Computed values

MACE-MPA-0 (machine-learned potential) gives CrWVO6 (P-421m) an elastic constant C44 of 85.14 GPa.
PET-MAD-S 1.6 (machine-learned potential) predicts that tetragonal YSc2N3 (No. 123) has an elastic constant C44 of 145.3 GPa, a polycrystalline Poisson's ratio ν (Hill average) of 0.169, a longitudinal sound speed in the polycrystalline material of 8.574 km s⁻¹, a S-wave velocity of the polycrystalline material of 5.411 km s⁻¹ and a θD from elastic constants of 763.2 K.
DFT-PBE gives trigonal ordered HgS0.25Se0.5Te0.25 (No. 156) (constrained to the Cd4SSe2Te lattice) an elastic constant C44 of 10.37 GPa, a polycrystalline Poisson's ratio ν (Hill average) of 0.382, a longitudinal sound speed in the polycrystalline material of 2.885 km s⁻¹, a S-wave velocity of the polycrystalline material of 1.261 km s⁻¹ and a θD from elastic constants of 135.8 K.
SevenNet-0 (machine-learned potential) predicts that rhombohedral Sn2BiTaO6 (No. 148) has an elastic constant C44 of 43.81 GPa, a polycrystalline Poisson's ratio ν (Hill average) of 0.349, a longitudinal sound speed in the polycrystalline material of 3.700 km s⁻¹, a S-wave velocity of the polycrystalline material of 1.780 km s⁻¹ and a θD from elastic constants of 240.0 K.
DFT-PBE gives In (Fm-3m) an elastic constant C44 of 8.17 GPa.
DFT-PBE gives Pb2CdSn3Te6 (P4/mmm) (remark: doubtful) an elastic constant C44 of 13.35 GPa, a polycrystalline Poisson's ratio ν (Hill average) of 0.256, a longitudinal sound speed in the polycrystalline material of 3.229 km s⁻¹, a S-wave velocity of the polycrystalline material of 1.851 km s⁻¹ and a θD from elastic constants of 190.1 K.
PET-OMat-S (machine-learned potential) predicts that hexagonal ordered Hg0.5Zn0.5Te (No. 186) has an elastic constant C44 of 14.68 GPa, a polycrystalline Poisson's ratio ν (Hill average) of 0.315, a longitudinal sound speed in the polycrystalline material of 2.996 km s⁻¹, a S-wave velocity of the polycrystalline material of 1.557 km s⁻¹ and a θD from elastic constants of 161.5 K.
SevenNet-l3i5 (machine-learned potential) gives tetragonal RuCo2NiSi8 (No. 123) an elastic constant C44 of 54.99 GPa, a polycrystalline Poisson's ratio ν (Hill average) of 0.429, a longitudinal sound speed in the polycrystalline material of 6.316 km s⁻¹, a S-wave velocity of the polycrystalline material of 2.223 km s⁻¹ and a θD from elastic constants of 316.1 K.
PET-OMAD-S (machine-learned potential) predicts that hexagonal LiCuSb (No. 186) has an elastic constant C44 of 18.44 GPa.
PET-OMat-S (machine-learned potential) predicts that rhombohedral In2NSe (No. 166) has an elastic constant C44 of 36.74 GPa, a polycrystalline Poisson's ratio ν (Hill average) of 0.310, a longitudinal sound speed in the polycrystalline material of 4.373 km s⁻¹, a S-wave velocity of the polycrystalline material of 2.294 km s⁻¹ and a θD from elastic constants of 287.8 K.
SevenNet-l3i5 (machine-learned potential) predicts that rhombohedral ScAl3O6 (No. 148) has an elastic constant C44 of 74.26 GPa, a polycrystalline Poisson's ratio ν (Hill average) of 0.249, a longitudinal sound speed in the polycrystalline material of 9.313 km s⁻¹, a S-wave velocity of the polycrystalline material of 5.387 km s⁻¹ and a θD from elastic constants of 824.4 K.
PET-OMAD-S (machine-learned potential) gives tetragonal ordered GaTe0.5S0.5 (No. 123) an elastic constant C44 of 23.40 GPa, a polycrystalline Poisson's ratio ν (Hill average) of 0.315, a longitudinal sound speed in the polycrystalline material of 4.101 km s⁻¹, a S-wave velocity of the polycrystalline material of 2.130 km s⁻¹ and a θD from elastic constants of 256.1 K.
PET-OMat-S (machine-learned potential) predicts that TiNbCAs (R3m) has an elastic constant C44 of 88.75 GPa, a polycrystalline Poisson's ratio ν (Hill average) of 0.311, a longitudinal sound speed in the polycrystalline material of 6.450 km s⁻¹, a S-wave velocity of the polycrystalline material of 3.379 km s⁻¹ and a θD from elastic constants of 465.3 K.
PET-OMat-S (machine-learned potential) predicts that rhombohedral InBPAs (No. 160) has an elastic constant C44 of 41.08 GPa.
PET-OMat-S (machine-learned potential) predicts that tetragonal HfGeO4 (No. 119) has an elastic constant C44 of 46.64 GPa, a polycrystalline Poisson's ratio ν (Hill average) of 0.350, a longitudinal sound speed in the polycrystalline material of 6.020 km s⁻¹, a S-wave velocity of the polycrystalline material of 2.889 km s⁻¹ and a θD from elastic constants of 415.4 K.
PET-OMat-S (machine-learned potential) predicts that tetragonal MnFe6Pt2Co (No. 99) has an elastic constant C44 of 106.9 GPa, a polycrystalline Poisson's ratio ν (Hill average) of 0.315, a longitudinal sound speed in the polycrystalline material of 4.977 km s⁻¹, a S-wave velocity of the polycrystalline material of 2.586 km s⁻¹ and a θD from elastic constants of 372.1 K.
DFT-PBEsol gives cubic W (No. 229) an elastic constant C44 of 152.8 GPa, a polycrystalline Poisson's ratio ν (Hill average) of 0.290, a longitudinal sound speed in the polycrystalline material of 5.249 km s⁻¹, a S-wave velocity of the polycrystalline material of 2.856 km s⁻¹ and a θD from elastic constants of 378.8 K. In experiments on W (Im-3m), the C44 is 151 GPa (bcc, single crystal, 298 K), the Poisson's ratio is 0.28 (bcc), the longitudinal speed of sound is 5320 m/s (bcc), the transverse speed of sound is 2.86 km/s (298 K) and the Debye temperature is 383 K (compiled low-temperature limit).
DFT-PBE predicts that B2 YZn (Pm-3m) has an elastic constant C44 of 43.28 GPa, a polarization-averaged intraband plasma energy of 4.154 eV, a mean ρ0 × λ over crystal directions of 10.77 10⁻¹⁶ Ω m², a polycrystalline Poisson's ratio ν (Hill average) of 0.268, a longitudinal sound speed in the polycrystalline material of 4.317 km s⁻¹ and a S-wave velocity of the polycrystalline material of 2.429 km s⁻¹. In experiments on YZn (Pm-3m), the C44 is 47.3 GPa (single crystal, single-crystal measurement).
SevenNet-l3i5 (machine-learned potential) gives hexagonal Co4AlGe (No. 187) an elastic constant C44 of 35.31 GPa, a polycrystalline Poisson's ratio ν (Hill average) of 0.358, a longitudinal sound speed in the polycrystalline material of 5.867 km s⁻¹, a S-wave velocity of the polycrystalline material of 2.761 km s⁻¹ and a θD from elastic constants of 409.1 K.
DFT-PBE predicts that simple cubic Ge has an elastic constant C44 of 11.71 GPa, a polycrystalline Poisson's ratio ν (Hill average) of 0.345, a longitudinal sound speed in the polycrystalline material of 4.061 km s⁻¹, a S-wave velocity of the polycrystalline material of 1.977 km s⁻¹ and a θD from elastic constants of 244.1 K. Measurements on Ge (Fd-3m) find a longitudinal speed of sound of 5.41 km/s and a transverse speed of sound of 3.18 km/s (298 K, quasi-isotropic). Measurements on Ge (diamond cubic, Fd-3m) find a Poisson's ratio of 0.278 (125 to 375 K). Measurements on Ge (phase not stated) find a Debye temperature of 374 K (low-temperature value).
MEAM (force field) predicts that tetragonal FeCo4Ni3 (No. 115) has an elastic constant C44 of 101.0 GPa, a polycrystalline Poisson's ratio ν (Hill average) of 0.317, a longitudinal sound speed in the polycrystalline material of 6.024 km s⁻¹, a S-wave velocity of the polycrystalline material of 3.121 km s⁻¹ and a θD from elastic constants of 465.4 K.
PET-OMat-S (machine-learned potential) gives tetragonal FeMn3Zn4 (No. 123) an elastic constant C44 of 95.52 GPa.
GFN1-xTB (tight binding) gives trigonal SnSi2 (No. 164) an elastic constant C44 of 23.83 GPa.
PET-OMat-S (machine-learned potential) gives TiNb3CN3 (P4/mmm) an elastic constant C44 of 88.53 GPa, a polycrystalline Poisson's ratio ν (Hill average) of 0.299, a longitudinal sound speed in the polycrystalline material of 7.887 km s⁻¹, a S-wave velocity of the polycrystalline material of 4.224 km s⁻¹ and a θD from elastic constants of 634.8 K.
rigid-ion Morse (force field) predicts that Ba4CaO5 (I4/mmm) has an elastic constant C44 of 19.45 GPa.
PET-MAD-S 1.6 (machine-learned potential) predicts that VGeSi (I4mm) has an elastic constant C44 of 190.8 GPa, a polycrystalline Poisson's ratio ν (Hill average) of 0.178, a longitudinal sound speed in the polycrystalline material of 7.198 km s⁻¹, a S-wave velocity of the polycrystalline material of 4.504 km s⁻¹ and a θD from elastic constants of 623.2 K.
SevenNet-l3i5 (machine-learned potential) predicts that rhombohedral Cs2LiLuCl6 (No. 166) has an elastic constant C44 of 6.01 GPa, a polycrystalline Poisson's ratio ν (Hill average) of 0.303, a longitudinal sound speed in the polycrystalline material of 2.720 km s⁻¹, a S-wave velocity of the polycrystalline material of 1.445 km s⁻¹ and a θD from elastic constants of 154.5 K.
PET-MAD-S 1.6 (machine-learned potential) gives trigonal ordered In0.5Al0.5P (No. 156) an elastic constant C44 of 29.98 GPa, a polycrystalline Poisson's ratio ν (Hill average) of 0.283, an estimated Vickers hardness (empirical correlation) of 5.521 GPa, a longitudinal sound speed in the polycrystalline material of 5.738 km s⁻¹, a S-wave velocity of the polycrystalline material of 3.156 km s⁻¹ and a θD from elastic constants of 368.1 K.
DFT-PBEsol predicts that tetragonal NaCuSe (No. 129) has an elastic constant C44 of 21.67 GPa, a polycrystalline Poisson's ratio ν (Hill average) of 0.288, a longitudinal sound speed in the polycrystalline material of 3.904 km s⁻¹, a S-wave velocity of the polycrystalline material of 2.129 km s⁻¹ and a θD from elastic constants of 267.8 K.
MACE-MPA-0 (machine-learned potential) gives rhombohedral GeNb2O6 (No. 146) an elastic constant C44 of 27.48 GPa, a polycrystalline Poisson's ratio ν (Hill average) of 0.247, a longitudinal sound speed in the polycrystalline material of 4.580 km s⁻¹, a S-wave velocity of the polycrystalline material of 2.655 km s⁻¹ and a θD from elastic constants of 363.2 K.
PET-OMat-S (machine-learned potential) predicts that trigonal Cu2SbBr (No. 156) has an elastic constant C44 of 15.35 GPa, a polycrystalline Poisson's ratio ν (Hill average) of 0.356, a longitudinal sound speed in the polycrystalline material of 3.312 km s⁻¹, a S-wave velocity of the polycrystalline material of 1.565 km s⁻¹ and a θD from elastic constants of 184.3 K.
DFT-PBEsol gives cubic Li3Hg (No. 225) an elastic constant C44 of 24.16 GPa and a polycrystalline Poisson's ratio ν (Hill average) of 0.335.